Computed values

Formula; Symmetry; Case; measured; Functional; Remark; Result
CoNi5; P-62m; -; -; HLE17; -; "D(E) averaged from about 0.2 eV below to about 0.2 eV above EF 1.407 states/eV per atom; spin polarization near EF -84.23 %; highest spin magnetic moment among all atomic sites 1.912 μB"
L12-ordered Fe3Pt; -; +3% uniaxial strain along [110]; -; r²SCAN; -; "crystallographic density Dx 11.58 g/cm³; avg. NN distance rNN 2.595 Å; smallest first-neighbour distance of platinum 2.595 Å; longest Pt bond length in the first coordination shell 2.777 Å; avg. transverse strain εT -1.639 %"
Sr3MgFe2O9; P-3m1; -1.5% biaxial strain in the (0001) plane; -; PBEsol; doubtful; hole effective mass mh* harmonically averaged over directions 1.172 m0
Ni3Cu; Pmmn; -; -; HISS; doubtful; volume 12.1 Å^3/atom
Cu3SbS4; P-43m; -1% biaxial strain in the (110) plane; unstrained Cu3SbS4 (famatinite, I-42m): band gap 0.74 eV (298 K); SOGGA; -; calculated energy gap 0.00 eV
vanadium(IV) oxybromide (VOBr2); Immm; spins alternating (110) planes; -; HSE06+D3(BJ); -; highest spin magnetic moment among all atomic sites 1.032 μB
CdZn4Se3Te2; Cm; +1.6% biaxial strain in the (001) plane; -; SevenNet-0 (machine-learned potential); -; volume 27.4 Å^3/atom
tantalum disulphide (TaS2); P21/c; -; -; MS0; -; D(E) averaged from about 0.4 eV below to about 0.4 eV above EF 0.297 states/eV per atom
spinel CuRh2Se4; -; -2.25% biaxial strain in the (100) plane, other dimensions held; -; PBEsol; -; "D(E) averaged from about 0.4 eV below to about 0.4 eV above EF 0.420 states/eV per atom; E(ε) − E(0) 14.56 meV atom⁻¹; direction-averaged in-plane stress σip (positive for tension) -5.630 GPa"
Zr2Nb2Cr6CoNi; P2/m; -; -; HSEsol; -; D(E) averaged from about 0.4 eV below to about 0.4 eV above EF 0.782 states/eV per atom
RbYbBr3; Pm-3m; -; -; r2SCAN+SOC; -; volume 35.4 Å^3/atom
ordered WSe1.25Te0.75; Cm; +2.4% uniaxial strain along [010]; -; r2SCAN+D3(BJ); -; volume 22.8 Å^3/atom
Mn2Sn; P-62m; no spin; -; PBEsol; doubtful; energy relative to the FM-initialized state 308.1 meV per Mn atom
CuMnO2; P-1; -; CuMnO2 (monoclinic distorted delafossite, C2/m): bulk modulus 116 GPa (powder, synchrotron XRD in diamond anvil cell); PBEsol; -; K0 123 GPa
Ti5Mo4Al; P4/mmm; -; -; PET-OMAD-S (machine-learned potential); -; formation energy from the elements -0.16 eV per atom
K2AcBiTe4; P2/m; -; -; r²SCAN; -; calculated energy gap 1.70 eV
CAl4Cl6O; R3m; -; -; MS1; -; conduction-band effective mass 1.83 m0
Ta7Ag6; R-3m; -; -; r²SCAN; -; D(E) averaged from about 0.4 eV below to about 0.4 eV above EF 0.767 states/eV per atom
HfAuSiAs; P4/nmm; -; -; LDA; -; D(E) averaged from about 0.2 eV below to about 0.2 eV above EF 0.206 states/eV per atom
ordered Sn2Ge0.5Si0.5C; Pm; at 4 GPa; -; PBEsol; -; calculated energy gap 0.00 eV
WNb3S7Te; Pm; at 4.5 GPa; -; rev-vdW-DF2; -; D(E) averaged from about 0.4 eV below to about 0.4 eV above EF 0.642 states/eV per atom
C6H4ClN3; P-1; -; -; r2SCAN+D3(BJ); doubtful; conduction-band effective mass 3.79 m0
Sc2Ni2Ge3; Cmcm; -; -; PBEsol; without LO-TO splitting; highest phonon wavenumber at q = 0 (without LO–TO splitting) 301 1/cm
Al2SeSCl2; Pm; -1.2% uniaxial strain along [010]; -; rev-vdW-DF2; -; conduction-band effective mass 0.30 m0